Measurements on Cu2SnS3 (Cc) find a = 6.653, b = 11.537, c = 6.665 Å (single crystal, single-crystal X-ray diffraction, on the paper's own axes). We ran r²SCAN+D4 on Cu2SnS3 (Cc) and found that its unit cell dimension a is 6.615 angstrom, its b-axis lattice constant is 11.453 angstrom, its cell length c is 6.636 angstrom and its lattice angle β is 109.65 °.
We ran HSEsol on monoclinic TlGaSe2 and found that its calculated direct band gap is 1.87 eV.
Measurements on MnP4 (P-1) find a = 5.861, b = 5.104, c = 5.836 Å (diffraction, on the paper's own axes). When 2-MnP4 is calculated with r²SCAN0, the unit cell dimension a is 5.068 angstrom, the b-axis lattice constant is 5.777 angstrom, the cell length c is 5.824 angstrom, the lattice angle α is 107.40 °, the lattice angle β is 116.02 ° and the angle between the a and b axes is 93.74 °.
Measurements on CsO2 (I4/mmm) find a = 6.293 Å (tetragonal). When tetragonal CsO2 (I4/mmm) is calculated with vdW-DF3-opt2, the unit cell dimension a is 4.329 angstrom and the cell length c is 7.215 angstrom.
In experiments on Pt (Fm-3m), the volume is 15.08 Å³/atom (diffraction). We ran revPBE+D3 on Pt and found that its V/N is 15 Å³ per atom.
When Eu2O2(SO4) (C2/c, no. 15) is calculated with GGA-PBE, the unit cell dimension a is 13.806 angstrom, the b-axis lattice constant is 4.256 angstrom, the cell length c is 8.276 angstrom and the lattice angle β is 107.88 °.
When Ba4Ga4SnSe12 (P-42_1c, no. 114) is calculated with GGA-PBEsol, the formation energy from the elements is -1.2 eV per atom.
We ran HSE06 hybrid DFT on CsSbSe2 (P21/c) and found that its calculated direct band gap is 2.14 eV.
Experimentally, MnS (Fm-3m) has a = 5.224 Å (NaCl type). When alabandite (MnS) is calculated with SCAN, the unit cell dimension a is 5.152 angstrom.
As measured, ZnCr2Se4 (Fd-3m) has a saturation moment per atom of 0.82 μB (spinel, in a saturating field, 5 K, magnetometry). When ZnCr2Se4 (Fd-3m, no. 227) is calculated with DFT-LDA (remark: in its own antiferromagnetic order), the magnetic moment per atom is 0.0 μB per atom.
Experiment gives PbBiO2Cl (Cmcm) a = 5.627, b = 12.425, c = 5.575 Å (diffraction, on the paper's own axes). We ran vdW-DF3-opt2 on PbBiO2Cl (Cmcm) and found that its unit cell dimension a is 5.652 angstrom, its b-axis lattice constant is 12.365 angstrom and its cell length c is 5.606 angstrom.
When perovskite KMgF3 (Pm-3m, no. 221) is calculated with HSE06 hybrid DFT, the highest zone-center phonon frequency with LO-TO splitting is 545 1/cm.